First-principles data

Within RPBE, orthorhombic MnNb$_{2}$O$_{6}$ (#60) is found to have a spin moment at the Mn site of 4.09 Bohr magnetons.
MnAl$_{2}$O$_{4}$ spinel was studied in vdW-DF2, where its spin moment at the Mn site equals 3.91 Bohr magnetons. When MnAl2O4 (Fd-3m) is measured, the ordered moment is 3.7 μB (spinel, for Mn, neutron diffraction).
Within HSE06+D3, tetragonal MnGeAs$_{2}$ (#122) is found to have a spin moment at the Mn site of 4.25 Bohr magnetons.
MnWO4 (P2/c) was studied in DFT (r2SCAN), where its spin moment at the Mn site equals 4.08 Bohr magnetons. In experiments on MnWO4 (P2/c), the ordered moment is 4.6 μB (for Mn, at a low temperature, by neutron powder diffraction, on a polycrystal).
tetragonal Mn$_{15}$Si$_{26}$ (#122) was studied in RPBE, where its spin moment at the Mn site equals 0.17 Bohr magnetons.
Within r²SCAN+D4, trigonal Mn$_{2}$ZnAs$_{2}$ (#164) is found to have a spin moment at the Mn site of 3.96 Bohr magnetons.
Within revPBE, Cs2KMnF6 (Fm-3m) is found to have a spin moment at the Mn site of 3.21 Bohr magnetons.
Within HSE06+D3, orthorhombic bixbyite Mn$_{2}$O$_{3}$ is found to have a spin moment at the Mn site of 3.35 Bohr magnetons. As measured, it has an ordered moment of 4.2 μB (for Mn, 2 K, neutron powder diffraction).
Heusler Cu$_{2}$MnIn was studied in AM05, where its spin moment at the Mn site equals 3.51 Bohr magnetons.
Within r²SCAN0, spessartine (Mn$_{3}$Al$_{2}$Si$_{3}$O$_{12}$) is found to have a spin moment at the Mn site of 4.38 Bohr magnetons.
Within PBE+U, Mn5Si3O12 (Ia-3d) is found to have a spin moment at the Mn site of 4.40 Bohr magnetons.
Within revTPSS, calcite-type MnCO3 is found to have a spin moment at the Mn site of 4.20 Bohr magnetons. In the lab, it shows an ordered moment of 5 μB (calcite, for Mn).
Within RPBE, monoclinic BiMnO$_{3}$ (#15) is found to have a spin moment at the Mn site of 3.37 Bohr magnetons. As measured, BiMnO3 (monoclinic perovskite, C2) has an ordered moment of 3.2 μB (for Mn, 20 K, neutron powder diffraction).
spinel MnFe$_{2}$O$_{4}$ (#227) was studied in DFT (r2SCAN), where its spin moment at the Mn site equals 3.68 Bohr magnetons and its spin moment at the Fe site equals 3.86 Bohr magnetons. Measurements on it find an ordered moment of 4.6 μB (spinel, powder, for Mn, 4.2 K, mean over tetrahedral A site, about 81% Mn, rest Fe, neutron diffraction) and an ordered moment of 4.6 μB (spinel, powder, for Fe, 4.2 K, mean over octahedral B site, mostly Fe, some Mn, neutron diffraction).
Na2MnGe2Se6 (I4/mcm) was studied in optB86b-vdW, where its spin moment at the Mn site equals 4.10 Bohr magnetons.
Within RPBE, MnGeP$_{2}$ chalcopyrite is found to have a spin moment at the Mn site of 3.65 Bohr magnetons.
C14 HfMn$_{2}$ (#194) was studied in DFT (r2SCAN), where its spin moment at the Mn site equals 3.20 Bohr magnetons.
Within r²SCAN+D4, orthorhombic TbMnO$_{3}$ (remark: 4f moments left out) is found to have a spin moment at the Mn site of 3.23 Bohr magnetons. As measured, TbMnO3 (Pnma) has an ordered moment of 3.9 μB (single crystal, for Mn, 15 K, neutron diffraction).
pyrophanite (MnTiO3) (R-3) was studied in HSE06+D3 (remark: D3 may have made this false), where its spin moment at the Mn site equals 4.14 Bohr magnetons. Experiment gives MnTiO3 (R-3) an ordered moment of 4.6 μB (for Mn, neutron diffraction).
Within revPBE+D3, braunite (Mn$_{7}$SiO$_{12}$) (remark: D3 may have made this false) is found to have a spin moment at the Mn site of 3.94 Bohr magnetons.
Within HSE06+D3, hauerite (MnS2) (Pa-3) (remark: D3 may have made this false) is found to have a spin moment at the Mn site of 4.36 Bohr magnetons. Experiment gives it an ordered moment of 5 μB (for Mn, 4.2 K).
Heusler Mn$_{2}$VAl (#225) was studied in LAK, where its spin moment at the Mn site equals 3.55 Bohr magnetons and its spin moment at the V site equals 2.23 Bohr magnetons. Measurements on Mn2VAl (Fm-3m) find an ordered moment of 1.5 μB (for Mn, give or take 0.3, by neutron diffraction) and an ordered moment of 0.9 μB (for V, by neutron diffraction).
Within BEEF-vdW, rock salt MnO (#225) is found to have a spin moment at the Mn site of 4.15 Bohr magnetons. Experiment gives it an ordered moment of 4.7 μB (rock-salt, for Mn).
tetragonal Mn$_{3}$Ta$_{2}$O$_{8}$ (#88) was studied in hybrid DFT (HSE06), where its spin moment at the Mn site equals 4.28 Bohr magnetons.